How well do first-principles methods describe Rb3YF6 (I4/mmm)?

Volume. Calculations give 23.32 Å³/atom with PBEsol, 23.48 Å³/atom with r2SCAN, 23.72 Å³/atom with PBE+U, 25.33 Å³/atom with MACE-MPA-0 (machine-learned potential), 23.38 Å³/atom with r2SCAN0 and 23.18 Å³/atom with AFQMC on the volume (with the RPA's size correction). Measurements give 20.16 Å³/atom (diffraction).

Lattice constant c. Calculations give 9.503 Å with PBEsol. Experiment gives 9.4 Å (diffraction).

Lattice constant a. Calculations give 7.006 Å with PBEsol. Measurements give 6.55 Å (diffraction).